Computed values

## Ag7AsS6 (P213)
BEEF-vdW results
formation energy: -0.09 eV per atom
experiment: formation enthalpy -201.9 kJ/mol (powder, 298 K, EMF with solid electrolyte)

## orthorhombic Cs<sub>2</sub>HgSn<sub>3</sub>Se<sub>8</sub> (P2<sub>1</sub>2<sub>1</sub>2<sub>1</sub>, No. 19)
BLYP results
remark: it relaxed far from the starting structure
formation energy: -0.60 eV per atom

## orthorhombic BaAg<sub>2</sub>SnS<sub>4</sub> (I222, No. 23)
PBEsol results
formation energy: -0.78 eV per atom

## monoclinic strontium chromate
optB86b-vdW results
formation energy: -2.58 eV per atom
experiment: formation enthalpy -1435 kJ/mol, or -2.479 eV/atom (monoclinic)

## cubic Hf3N4 (I-43d)
HSE06+D3 results
formation energy: -1.82 eV per atom

## trigonal MnBr<sub>2</sub> (manganese(II) bromide) (P-3m1, No. 164)
LDA results
formation energy: -0.52 eV per atom
experiment: formation enthalpy -92 kcal/mol, or -1.33 eV/atom (298 K, from Mn(s) and liquid Br2, evaluated from literature data)

## alpha-CdSO4 (Pmn21)
r²SCAN0 results
formation energy: -1.58 eV per atom
experiment: formation enthalpy -933 kJ/mol (orthorhombic, 298 K)

## rhombohedral Ag<sub>5</sub>IO<sub>6</sub> (silver orthoperiodate) (R-3c, No. 167)
revTPSS results
formation energy: -0.12 eV per atom

## chalcopyrite cadmium germanium phosphide
revTPSS results
formation energy: -0.05 eV per atom
experiment: formation enthalpy -97.2 kJ/mol

## celestine (strontium sulfate)
optB88-vdW results
formation energy: -2.38 eV per atom
experiment: formation enthalpy -1453.1 kJ/mol (298 K)

## triclinic Fe<sub>2</sub>B<sub>2</sub>O<sub>5</sub> (iron pyroborate) (P-1, No. 2)
revPBE results
formation energy: -1.59 eV per atom

## L12 scandium trialuminide (Pm-3m, No. 221)
BLYP results
formation energy: -0.46 eV per atom
experiment: formation enthalpy -174 kJ/mol (L12 ordered cubic, 300 K)

## MoBr3 (Pmmn)
BEEF-vdW results
formation energy: -0.61 eV per atom
experiment: MoBr3 (phase not stated): formation enthalpy -284 kJ/mol (298 K)

## Er<sub>3</sub>Al<sub>5</sub>O<sub>12</sub> garnet
revPBE results
formation energy: -3.10 eV per atom

## orthorhombic Cs<sub>2</sub>Cd<sub>3</sub>Te<sub>4</sub> (Ibam, No. 72)
r²SCANh results
formation energy: -0.93 eV per atom

## spinel FeV<sub>2</sub>O<sub>4</sub>
HSE06 results
formation energy: -2.45 eV per atom

## monoclinic gallium oxide
vdW-DF-cx results
formation energy: -1.95 eV per atom
experiment: formation enthalpy -1089 kJ/mol (298 K, Kubaschewski thermochemical tables)

## orthorhombic CdSb (cadmium antimonide) (Pbca, No. 61)
BEEF-vdW results
formation energy: -0.05 eV per atom
experiment: formation enthalpy -14.4 kJ/mol (298 K)

## TaCl4 (C2/m)
rev-vdW-DF2 results
formation energy: -1.49 eV per atom
experiment: formation enthalpy -705 kJ/mol (monoclinic, 298 K)

## karrooite (magnesium dititanate)
revTPSS results
formation energy: -3.03 eV per atom
experiment: formation enthalpy -2509.3 kJ/mol, or -3.251 eV/atom (298 K, solution calorimetry)

## tetragonal Fe<sub>2</sub>As (diiron arsenide) (P4/nmm, No. 129)
revPBE+D3 results
formation energy: -0.15 eV per atom

## tetragonal TiAu<sub>2</sub> (I4/mmm, No. 139)
MACE-MPA-0 (a learned potential that was trained on PBE), at its own relaxed structure and not DFT's results
formation energy: -0.43 eV per atom

## orthorhombic SbSBr (antimony sulfobromide) (Pnma, No. 62)
HSE06 results
formation energy: -0.46 eV per atom

## tremolite Ca<sub>2</sub>Mg<sub>5</sub>Si<sub>8</sub>O<sub>22</sub>(OH)<sub>2</sub>
PBEsol results
formation energy: -2.82 eV per atom
experiment: formation enthalpy -12320 kJ/mol (tremolite, 298.15 K)

## tetragonal Nd<sub>4</sub>InSbS<sub>9</sub> (P4<sub>3</sub>2<sub>1</sub>2, No. 96)
r2SCAN results
formation energy: -1.80 eV per atom

## monoclinic Sr<sub>2</sub>YbNbO<sub>6</sub> (P2<sub>1</sub>/c, No. 14)
revPBE+D3 results
formation energy: -2.95 eV per atom

## hexagonal YNiAl (P-62m, No. 189)
r²SCAN+rVV10 results
formation energy: -0.58 eV per atom

## orthorhombic CsGdZnTe<sub>3</sub> (Cmcm, No. 63)
vdW-DF2 results
formation energy: -1.18 eV per atom

## monoclinic Tl<sub>2</sub>BiP<sub>2</sub>S<sub>7</sub> (C2/c, No. 15)
BLYP results
remark: it relaxed far from the starting structure
formation energy: -0.39 eV per atom

## NaBrO3 (P213, no. 198)
PBEsol results
formation energy: -0.64 eV per atom
experiment: formation enthalpy -334.1 kJ/mol (298.15 K, National Bureau of Standards evaluation of thermochemical measurements)

## B20 PdGa
MS2 results
formation energy: -0.71 eV per atom
experiment: formation enthalpy -143.2 kJ/mol (powder, direct synthesis calorimetry)

## tetragonal Ba<sub>4</sub>Ga<sub>4</sub>SnSe<sub>12</sub> (P-42<sub>1</sub>c, No. 114)
PBE results
formation energy: -1.19 eV per atom